| Compound | Space group | System | Functional | Remark | Theoretical band gap [eV] | expt. |
|---|---|---|---|---|---|---|
| TiO2 | P42/mnm | on the lattice of SnO2 | mBJ | - | 2.31 | unstrained TiO2 (phase not stated): band gap 3.2 eV (pure) |
| RbKNb2O6 | P4/mmm | - | B3LYP | - | 3.15 | - |
| Ga$_3$AsSb$_2$ | P3m1, #156 | +3.6% strain applied along the [1-100] axis | GGA-PBEsol | - | 0.00 | - |
| Cd3ZnSe2Te2 | P3m1 | -3% uniaxial strain along [0001] | HSE06@PBE | - | 0.82 | - |
| ordered Ge$_{0.375}$Si$_{0.625}$ | Cmm2, #35 | pressure: 6 GPa | optB88-vdW | - | 0.46 | - |
| TaWRh3Cu | R3m | on the lattice of TaWCo3Cu | DFT-LDA | - | 0.00 | - |
| InPb | I-4m2, #119 | - | GGA-PBE | - | 0.00 | InPb (phase not stated): band gap 0 eV (a metal, no gap) |
| Ga2SbAs | Pmm2 | +2% biaxial strain in the (001) plane, other dimensions held | GGA-PBE | - | 0.00 | unstrained GaAs0.5Sb0.5 (alloy, F-43m): band gap 0.81 eV |
| rhombohedral double perovskite BiBa$_2$SbO$_6$ | - | - | HSE06@PBE | - | 2.87 | - |
| Cd$_2$MgSe$_3$ | P2$_1$, #4 | under uniaxial strain of +1% in the [010] direction, other dimensions fixed | mBJ | - | 2.46 | - |
| BaCd2P2 | P-3m1 | -0.8% biaxial strain in the (0001) plane | PBE+D3(BJ) | - | 0.73 | unstrained BaCd2P2 (P-3m1): band gap 1.51 eV (extrapolated with Varshni's formula, for 0 K, by photoluminescence) |
| PbFI | - | 2D sheet, in-plane strain: +0.75%, biaxial | HSE | - | 3.21 | - |
| ordered CoGe$_{0.4}$Si$_{0.6}$ | P4/mmm, #123 | pressure: 2 GPa | r²SCAN | - | 0.00 | - |
| ordered Sn$_{0.5}$Ge$_{0.5}$S$_{0.5}$Se$_{0.5}$ | - | 2D sheet, uniaxial Δa/a$_0$ = +2% at fixed transverse dimensions, with a the shortest lattice vector | HSE06@PBE | - | 1.60 | - |
| portlandite (CaH$_2$O$_2$) | - | +4.5% (0001) biaxial strain, out-of-plane dimension fixed | DFT-LDA | - | 3.64 | - |
| ordered In$_{1.5}$Al$_{0.5}$O$_3$ | R3, #146 | (10-10) biaxial strain, ε = +1.2% | PBE0@PBE | - | 3.67 | - |
| ordered Mg$_{0.5}$Zn$_{0.5}$S$_{0.5}$Se$_{0.5}$ | P3m1, #156 | (0001) biaxial strain, ε = +1.5% | HSE06@PBE | - | 2.56 | - |
| ordered Ge$_{0.125}$Si$_{0.875}$ | Pm, #6 | - | PBE0@PBE | - | 1.71 | - |
| sodium selenoantimonate | I-43m, #217 | at the lattice parameters of Na$_3$SbS$_4$ | HSE06@PBE | - | 1.80 | - |
| ordered Si$_{0.5}$Ge$_{2.5}$N$_4$ | Pm, #6 | (001) biaxial strain, ε = +1.5% | r²SCAN | - | 2.80 | - |
| Cs$_6$OCl$_4$ | R-3c, #167 | - | HSE06@PBE | - | 3.34 | - |
| NbVO4 | P2/m | - | PBEsol+U | not the ground state | 0.00 | - |
| RbMnTe2 | I-4m2 | +3% biaxial strain in the (001) plane | r²SCAN | - | 0.00 | - |
| VGaGe$_2$ | R3m, #160 | pressure: 3 GPa | PBE+D3(BJ) | - | 0.00 | - |